DFT results

MgGeTe2 (space group R-3m); GGA-PBEsol; mean atomic volume 26.0 Å³ per atom
TiWAl (space group P63/mmc, no. 194); HSE; mean atomic volume 15.4 Å³ per atom
Sr2TlInCl2Br4 (space group Pm); GGA-PBEsol; mean atomic volume 33.0 Å³ per atom
Sn5GeSi3C (space group Cm), -3% biaxial strain in the (001) plane; DFT-LDA; mean atomic volume 22.7 Å³ per atom
ordered Hf0.25Ti0.75Se2 (space group P1, no. 1); GGA-PBEsol; mean atomic volume 20.7 Å³ per atom
SrAgCuGe2 (space group I-4m2, no. 119); r²SCAN; mean atomic volume 20.0 Å³ per atom
BaIn2H2 (space group P-3m1, no. 164); HSE; mean atomic volume 21.3 Å³ per atom
MnFeNi10 (space group C2/m, no. 12); r2SCAN+rVV10; mean atomic volume 10.7 Å³ per atom
VZnGa2 (space group P4/mmm); MACE-MPA-0 (machine-learned potential); mean atomic volume 14.5 Å³ per atom
ZrW2O8 (space group C2/m, no. 12); rVV10 (remark: doubtful); mean atomic volume 16.1 Å³ per atom [lab value: ZrW2O8 (P213): volume = 17.44 Å³/atom (diffraction)]
Na3H2F (space group I4/mmm, no. 139); SevenNet-0 (machine-learned potential); mean atomic volume 13.3 Å³ per atom
MgBi2ZrO6 (space group R-3); MACE-MPA-0 (machine-learned potential); mean atomic volume 14.3 Å³ per atom